Simulation summary

| crystal | symmetry | case | theory | remark | result | experiment |
|---|---|---|---|---|---|---|
| orthorhombic ScPtGa | Pnma, no. 62 | Ta_{Sc}, 1 in 8 | OFR2 | doubtful: it includes the strain energy of another functional's geometry | energy of substitution 2.0 eV | - |
| orthorhombic Hf2Nb2CN2 | Imm2, no. 44 | (100) facet, 4.4 Å film | HSE03 | - | theoretical bandgap energy 0.0 eV | - |
| tetragonal La2MnPt3As4 | P-4m2, no. 115 | Pt_{As}^0 (site 3 of 3), 30-atom cell, from the pure elements | r2SCAN+rVV10 | not the ground state; doubtful: it includes the strain energy of another functional's geometry | formation energy 1.1 eV | - |
| monoclinic FeSbSe | P2_1/c, no. 14 | (010) facet, 12.1 Å film | HSE06 hybrid DFT | - | VBM depth below vacuum 4.8 eV | - |
| BiCrO3 | Pnma | Sn substituting for Bi, 1 in 8 | DD-r2SCANH | not the ground state | theoretical widest DOS gap near the Fermi level EF 1.103 eV; theoretical E_gap (HOMO-LUMO) 1.103 eV; net μ_spin per cell 23 μ_B; highest spin magnetic moment among all atomic sites 2.583 μ_B | undoped BiCrO3 (monoclinic distorted perovskite, C2/c): band gap 1.4 eV (powder, soft X-ray emission and absorption) |
| Pb3SnSe4 | Pmn21 | neutral Se vacancy (site 3 of 3), 32-atom cell | r2SCAN meta-GGA | - | average outward displacement of the defect's nearest neighbors -0.138 Å; largest host-atom relaxation distance 0.495 Å | - |
| orthorhombic ZrNbSb | Pnma, no. 62 | (100) facet, 3.7 Å film | r2SCAN meta-GGA | doubtful | DOS near EF (about ±0.2 eV) 0.829 states/eV per atom | - |
| tetragonal YRh2GaSi | P4/nmm, no. 129 | - | DFT (PBEsol) | - | DOS near EF (about ±0.4 eV) 0.567 states/eV per atom | - |